Co2RuSi [Fm-3m], on the lattice of Co2FeSi
functional: PBE
maximum local spin moment: 1.353 Bohr magnetons

Ti3O [P312], +2% biaxial strain in the (0001) plane, other dimensions held
functional: PBEsol
average nearest-neighbour interatomic distance: 2.107 Å
minimum first-shell coordination distance d_min of Ti: 2.105 Å
first-shell Ti bond distance (max.): 2.113 Å

HfNbCN [No. 5]
functional: SevenNet-l3i5 (machine-learned potential)
transverse sound velocity v_t of the polycrystalline aggregate: 3.542 km s⁻¹
Debye temperature Θ_D from the average sound velocity: 517.3 K

Au2O3 (auric oxide) [No. 43], uniaxial strain ∥ [001]: +1.6%
functional: AM05
calculated energy gap: 0.73 eV

GaAl2N3 [No. 71]
functional: PBEsol
calculated smallest valence-to-conduction band gap at the same k-point: 2.803 eV
expt.: GaAl2N3 (alloy, P63mc): band gap = 4.87 eV (film, optical transmittance and reflectance)

Sn2Pb3Si3 [No. 6]
functional: SCAN
calculated energy gap: 0.00 eV

YGaAl2N4 [P-42m], +1% uniaxial strain along [001]
functional: PET-OMAD-S (machine-learned potential)
V/N: 12.4 Å^3/atom

Cd4SSeTe2 [No. 6], under 2 GPa
functional: PBE
V/N: 30.6 Å^3/atom

Bi5AsSe3Te3 [No. 156]
functional: LDA
V/N: 29.3 Å^3/atom

Ba2P [No. 166]
functional: rSCAN
remark: doubtful: it includes the strain energy of another functional's geometry
E_f: -1.02 eV per atom

Mn2FeNi3 [Pmmm], -3% uniaxial strain along [100]
functional: PBEsol
a-axis lattice constant: 2.359 Å
length of lattice vector b: 3.631 Å
cell parameter along the c axis: 7.260 Å
calculated density: 9.127 g/cm³
average nearest-neighbour interatomic distance: 2.359 Å
minimum first-shell coordination distance d_min of Fe: 2.359 Å

InGaAsBi [No. 25], +2.4% biaxial strain in (100), no Poisson relaxation
functional: PBE
average nearest-neighbour interatomic distance: 2.700 Å
minimum first-shell coordination distance d_min of As: 2.614 Å
first-shell As bond distance (max.): 2.758 Å

anatase titania [No. 141], uniaxial strain ∥ [001]: -2.25%
functional: rev-vdW-DF2
min. optical phonon freq. at Γ (imag. as negative): 119.4 cm^-1

W2CrMoO12 [Imm2], at 4 GPa
functional: PBEsol
calculated smallest valence-to-conduction band gap at the same k-point: 0.321 eV

Zn4S3Se [No. 156]
functional: PBE
calculated smallest valence-to-conduction band gap at the same k-point: 1.424 eV

ScGaAlN3 [No. 44]
functional: PET-MAD-S 1.6 (machine-learned potential)
V/N: 9.7 Å^3/atom

PbCaFeNbO6 [No. 216]
functional: PBE
remark: not the ground state; doubtful: the gap is so narrow that the bands may be crossed or inverted
calculated energy gap: 0.02 eV

AuO2 (gold dioxide) [No. 69], starting from Fmmm polymorph 1
functional: optB88-vdW
V/N: 15.7 Å^3/atom

MgCdZnSe3 [No. 156]
functional: PBEsol
min. optical phonon freq. at Γ (imag. as negative): 33.33 cm^-1

LaBiTe3 [No. 63]
functional: MACE-MPA-0 (machine-learned potential)
remark: without LO-TO splitting
maximum zone-center phonon frequency (no LO-TO splitting): 144 cm^-1

Cu3CTe [Amm2]
functional: PBE
E_f: 0.60 eV per atom

CuScTe2 [No. 166]
functional: PBEsol
E_f: -0.62 eV per atom

spinel Lu2CdSe4
functional: PBEsol
E_f: -1.47 eV per atom

TaVSe2Te2 [No. 187], using the TaNbSe2Te2 cell parameters
functional: r²SCAN
net magnetic moment μ: 0.18 μB per atom

Ga [Cmce], -2.4% biaxial strain in the (001) plane
functional: RPBE
min. optical phonon freq. at Γ (imag. as negative): 58.31 cm^-1

Hf2Zr3CN4 [R-3m]
functional: SevenNet-l3i5 (machine-learned potential)
second-order elastic constant C44: 149.0 GPa
polycrystalline Poisson's ratio ν (Hill average): 0.280
polycrystalline longitudinal sound velocity: 6.685 km s⁻¹
transverse sound velocity v_t of the polycrystalline aggregate: 3.694 km s⁻¹
Debye temperature Θ_D from the average sound velocity: 532.0 K

HfVSe4 [Pc]
functional: LDA
remark: doubtful: it includes the strain energy of another functional's geometry
E_f: -0.82 eV per atom

InGa2AlO6 [No. 146], biaxially strained by +0.5% in the (0001) plane
functional: PW91
calculated energy gap: 2.22 eV

Ge3Hf3N8 [No. 174], under 10 GPa
functional: HSEsol
calculated energy gap: 2.07 eV

YAlN2 [No. 123]
functional: GW (G0W0@PBE)
calculated energy gap: 0.83 eV

AlInSeTe2, two-dimensional (2D) nanosheet, using the SbInSeTe2 cell parameters
functional: RPBE
remark: doubtful
electronic DOS in a window of about ±0.2 eV centered on the Fermi energy: 0.228 states/eV per atom

B4N3Sb [Pmm2]
functional: LDA
V/N: 12.9 Å^3/atom